Computed values

Formula & Symmetry & System & Functional & Remark & Result & measured \\
\hline
HfCo3 & R-3m, No. 166 & - & PET-OMat-S (machine-learned potential) & - & C44 45.34 GPa; Poisson's ratio ν_H in the Hill approximation 0.349; v_L (polycrystal) 4.429 km/s; shear sound speed (polycrystalline) 2.134 km/s; Debye temperature Θ_D from the average sound velocity 305.5 K & - \\
GeBi4Te7 & P-3m1, No. 164 & - & MACE-MPA-0 (machine-learned potential) & doubtful: it includes the strain energy of another functional's geometry & heat of formation -0.25 eV per atom & formation enthalpy -191 kJ/mol \\
alpha-CsCl & Pm-3m & +1.5% biaxial strain in the (001) plane & PBE & - & mean electronic dielectric constant ε_∞ 2.698; lowest zone-center optical phonon frequency (negative if imaginary) 67.49 1/cm & unstrained CsCl (Pm-3m): electronic permittivity 2.67 \\
InGaO3 & R-3, No. 148 & +2.4% equibiaxial strain in (0001), other strain components zero & PBEsol & - & calculated smallest valence-to-conduction band gap at the same k-point 1.502 eV & unstrained InGaO3 (β-Ga2O3 type, C2/m): band gap 3.3 eV (approximate) \\
MoGeNi & I4mm, No. 107 & - & MACE-MPA-0 (machine-learned potential) & without LO-TO splitting & highest Γ-point phonon frequency 178 1/cm & - \\
InOF & Fddd & - & r2SCAN+D3(BJ)-ATM & - & heat of formation -2.33 eV per atom & - \\
Hf3SiO8 & Immm, No. 71 & uniaxial strain ε = +1.6% along [010] & PBEsol & - & strain energy per atom 3.666 meV atom⁻¹; longitudinal stress in uniaxial tension (+) or compression (−) 6.723 GPa & - \\
HfV3O8 & P-4m2, No. 115 & - & MACE-MPA-0 (machine-learned potential) & without LO-TO splitting & highest Γ-point phonon frequency 641 1/cm & - \\
Pb2SSe & C2/m & - & PBEsol & - & mean atomic volume 27.0 Å^3/atom & - \\
CdZnS2 & P-4m2, No. 115 & uniaxial strain ε = +2% along [110] & GLLB-SC & - & orientationally averaged effective hole mass (harmonic average) 0.395 m_0 & - \\
InGa3S4 & P3m1, No. 156 & using the InGa3Se4 cell parameters & PBE+D3(BJ) & - & effective mass of electrons 0.17 m_0 & - \\
Al3V2As3 & R32, No. 155 & opposite spins on successive (10-11) layers & PBEsol & - & net magnetization 0.00 μ_B/atom & - \\
Al4PAs3 & Amm2 & -1.6% biaxial strain in the (001) plane & PBEsol & - & length of lattice vector a 3.921 Å; lattice parameter b 7.838 Å; c lattice constant 11.43 Å; density ρ 3.437 g cm⁻³; avg. NN distance r_NN 2.407 Å; shortest Al–neighbor distance in the first coordination shell 2.381 Å & - \\
Hg2AsBr & R3m & - & PBE+D3(BJ) & without LO-TO splitting & highest Γ-point phonon frequency 186 1/cm & - \\
LaMg2Al3 & P6/mmm, No. 191 & using the LaPd2Al3 cell parameters & PBE & - & DOS within ~0.2 eV of E_F 0.417 states/eV per atom & - \\
YLuCl6 & - & sheet & PBEsol & - & length of lattice vector a 6.765 Å; avg. NN distance r_NN 2.581 Å; vertical distance between the top and bottom atoms 2.948 Å; shortest Cl–neighbor distance in the first coordination shell 2.575 Å; maximum first-shell bond length around chlorine 2.626 Å & - \\
Y2Se2HI & Pmm2, No. 25 & - & PBEsol & - & heat of formation -1.56 eV per atom & - \\
Ga5AlAs6 & R3, No. 146 & (0001) biaxial strain, ε = +2.4% & PBEsol & - & strain energy per atom 12.74 meV atom⁻¹; mean in-plane stress (negative in compression) 3.588 GPa & - \\
Ag3NbSe4 & Imm2 & - & PET-OMAD-S (machine-learned potential) & - & shear sound speed (polycrystalline) 1.216 km/s; Debye temperature Θ_D from the average sound velocity 137.4 K & - \\
MoCrO6 & Amm2, No. 38 & - & HSE06 & - & calculated bandgap energy 2.84 eV & - \\
TaMoN & P4/nmm, No. 129 & -2.25% equibiaxial strain in (110), other strain components zero & r2SCAN & - & DOS within ~0.2 eV of E_F 0.237 states/eV per atom; strain energy per atom 33.20 meV atom⁻¹; mean in-plane stress (negative in compression) -19.94 GPa & - \\
La2BiAlO6 & P4/mmm, No. 123 & - & PBEsol & doubtful & DOS within ~0.2 eV of E_F 0.349 states/eV per atom & - \\
SrZrPt2Ga2 & Imm2 & at 0.5 GPa & PET-OMAD-S (machine-learned potential) & - & mean atomic volume 19.7 Å^3/atom & - \\
FePbGeTaO6 & F-43m, No. 216 & - & WC & - & heat of formation -1.74 eV per atom & - \\
Ta2O5 & Cmmm, No. 65 & (100) biaxial strain, ε = +2% & HSE06@PBE & - & calculated bandgap energy 3.97 eV & unstrained Ta2O5 (phase not stated): band gap 4.0 eV (approximate) \\
GeYSbTe4 & - & sheet & r2SCAN & doubtful: the gap is so narrow that the bands may be crossed or inverted & calculated smallest valence-to-conduction band gap at the same k-point 0.084 eV & - \\
CaTl2Sn & P4/mmm, No. 123 & - & PET-OMAD-S (machine-learned potential) & - & compression modulus 41 GPa & - \\
Mg3Cd3P4 & P-42m, No. 111 & - & PBEsol & - & effective mass of electrons 0.07 m_0 & - \\
CdZnTe2 & P-4m2, No. 115 & - & LDA & - & Voigt–Reuss–Hill shear modulus 20.21 GPa; Young's modulus (Voigt–Reuss–Hill average) 53.58 GPa; C11 82.57 GPa; C12 27.43 GPa; C13 43.06 GPa & - \\
VB2 & P63/mmc & - & r2SCAN+rVV10 & - & mean atomic volume 8.2 Å^3/atom & VB2 (P6/mmm): volume 7.82 Å³/atom (diffraction) \\
GaLuO3 & Cm, No. 8 & - & rSCAN & doubtful: the cells may differ in a second way, such as a distortion that only some of them made, so their differences needn't come from the stated change & calculated smallest valence-to-conduction band gap at the same k-point 3.271 eV & - \\
CsPbClBr2 & P4/mmm, No. 123 & pressure: 1 GPa & WC & - & mean atomic volume 37.8 Å^3/atom & - \\